GFN1-xTB (tight binding) run on cubic InN, under uniaxial strain of +2% in the [111] direction, other dimensions fixed finished: lowest optical phonon frequency at Γ (imaginary shown as negative) = 413.2 cm^-1
MACE-MPA-0 (machine-learned potential) run on Sn2ZrTiO6 (P4mm) finished: formation energy = -2.49 eV atom⁻¹
DFT (PBE) run on HfNb5N6 (C2/m), under uniaxial strain of +1.5% in the [100] direction, other dimensions fixed finished: mean nearest-neighbour distance = 2.206 Å, shortest Hf nearest-neighbour distance = 2.173 Å, maximum first-shell Hf–neighbour separation r_max = 2.245 Å
DFT (r2SCAN) run on MoSSe (P63mc) (remark: doubtful: it includes the strain energy of another functional's geometry) finished: energy difference ΔE with respect to the P-6m2 ordered configuration = -6.157 meV per atom
HSE06@PBE run on Ga4AlP5 (Cm) finished: theoretical minimum direct energy gap = 2.676 eV
EAM (force field) run on Co2PdNi4 (R-3m) finished: elastic stiffness coefficient c44 = 60.74 GPa, ν_VRH = 0.326, longitudinal wave velocity of the polycrystalline aggregate = 5.333 km/s, aggregate shear-wave velocity VS = 2.708 km/s, Debye temperature from elastic constants = 398.4 K
DFT (PBEsol) run on wurtzite BeTe, +0.75% uniaxial strain parallel to [11-20] finished: theoretical minimum direct energy gap = 2.669 eV; vs observed: unstrained BeTe (zinc blende, F-43m): smallest direct gap = 4.1 eV (300 K, optical reflection)
DFT (PBEsol) run on NaAlTe2 (I4/mcm), (001) in-plane biaxial strain of -1.5% finished: a = 7.998 Å, c-axis lattice parameter = 6.808 Å, mass density = 4.654 g/cm3, mean nearest-neighbour distance = 2.833 Å, shortest Te nearest-neighbour distance = 2.645 Å, maximum first-shell Te–neighbour separation r_max = 2.645 Å; vs observed: unstrained NaAlTe2 (I4/mcm): a = 8.31 Å
PET-OMAD-S (machine-learned potential) run on Sn2C (Imma) finished: formation energy = 0.59 eV atom⁻¹
rigid-ion Morse (force field) run on MgZnO2 (P3m1), (0001) in-plane biaxial strain of +1.5% finished: lowest optical phonon frequency at Γ (imaginary shown as negative) = 149.6 cm^-1
DFT (LDA) run on Ge4SSe3 (Pm), +0.5% uniaxial strain parallel to [010] finished: theoretical minimum direct energy gap = 0.906 eV
PET-MAD-S 1.6 (machine-learned potential) run on CaPdBr6 (R-3) finished: cell volume per atom = 28.8 Å³/atom
rev-vdW-DF2 run on PbO, freestanding sheet, uniaxial strain of +0.5% parallel to the shortest primitive vector finished: valence band maximum below the vacuum level = 4.73 eV
DFT (LDA) run on PbCaSn2O6 (P4/mmm) finished: B0 = 177 GPa
DFT (PBEsol) run on Pt2SnSi (Pmn21), +1% biaxial strain in the (001) plane (remark: doubtful) finished: E(ε) − E(0) = 2.500 meV per atom
PET-OMat-S (machine-learned potential) run on Al2PAs (P3m1) finished: Voigt–Reuss–Hill shear modulus = 43.17 GPa, E_Hill = 108.5 GPa, elastic stiffness coefficient c11 = 139.1 GPa, elastic stiffness coefficient c12 = 45.60 GPa, elastic stiffness coefficient c13 = 36.76 GPa, elastic stiffness coefficient c33 = 150.4 GPa
DFT (LDA) run on TlInAsCl (Fmmm) finished: electronic density of states near the Fermi level (within about 0.2 eV) = 0.288 states/eV per atom
PBE+D3(BJ) run on In3GaSe3S (P3m1), +1% biaxial strain in the (0001) plane (remark: doubtful: the gap is so narrow that the bands may be inverted) finished: hole effective mass mh* harmonically averaged over directions = 0.093 m_e
PBE+D3(BJ) run on In2SeS (P3m1), P3m1 ordering, 33% unlike pairs finished: mass density = 5.098 g/cm3, mean nearest-neighbour distance = 2.598 Å, a = 3.958 Å, c-axis lattice parameter = 32.71 Å
DFT (PBE) run on ScGaN2 (R-3m), (10-10) in-plane biaxial strain of +1% finished: lowest optical phonon frequency at Γ (imaginary shown as negative) = 102.1 cm^-1, ⟨ε∞⟩ = 9.151, orientationally averaged refractive index in the long-wavelength limit = 3.025
PET-OMAD-S+D3(BJ) (machine-learned potential) run on In3NAs2 (Imm2), +2% biaxial strain in the (001) plane finished: cell volume per atom = 22.9 Å³/atom
DFT (PBE) run on MnP-type NiSi (Pnma) finished: formation energy = -0.50 eV atom⁻¹; vs observed: formation enthalpy = -20.5 kcal/mol, or -0.444 eV/atom (298 K, listed as formation energy)
PBE+D3(BJ) run on Ga2TeSe (P3m1), -1.6% uniaxial strain parallel to [11-20] (remark: doubtful: the gap is so narrow that the bands may be inverted) finished: me* = 0.08 m_e
GW (G0W0@PBE) run on B2 CsBr finished: theoretical minimum direct energy gap = 6.608 eV; vs observed: band gap = 7.3 eV
DFT (PBEsol) run on Si6C5Ge (Cm) finished: a = 14.18 Å, lattice constant b = 3.122 Å, c-axis lattice parameter = 6.490 Å, mass density = 3.576 g/cm3, mean nearest-neighbour distance = 1.925 Å, conventional unit-cell parameter β = 103.2 °
rSCAN run on ST12 C (remark: doubtful: it includes the strain energy of another functional's geometry) finished: relative energy vs. the R-3 polymorph = 74.28 meV per atom
PET-MAD-S 1.6 (machine-learned potential) run on wurtzite GaP (P6_3mc), (11-20) in-plane biaxial strain of +4.5% (remark: without LO-TO splitting) finished: highest optical phonon frequency at Γ = 337 cm^-1; vs observed: unstrained GaP (zinc blende, F-43m): highest zone-centre phonon = 367 cm⁻¹ (Raman spectroscopy)
DFT (r2SCAN) run on TiAlAs (Fdd2), +3.6% biaxial strain in the (001) plane finished: a = 5.204 Å, lattice constant b = 9.147 Å, c-axis lattice parameter = 8.416 Å, mass density = 4.967 g/cm3, mean nearest-neighbour distance = 2.715 Å, shortest Ti nearest-neighbour distance = 2.711 Å
DFT (PBEsol) run on alpha-Si3N4, (0001) in-plane biaxial strain of -0.75% finished: hole effective mass mh* harmonically averaged over directions = 1.425 m_e, E(ε) − E(0) = 1.849 meV per atom, mean in-plane normal stress in the tension-positive convention = -3.599 GPa
DFT (PBEsol) run on YSc4In2N7 (Cm) finished: cell volume per atom = 12.0 Å³/atom
rev-vdW-DF2 run on AgBiNCl (R3m), under an applied pressure of 0.5 GPa finished: relative volume variation = -0.736 %
DFT (PBEsol) run on CsMgBr3 (P63/mmc), on the lattice of CsCdBr3 finished: me* = 0.31 m_e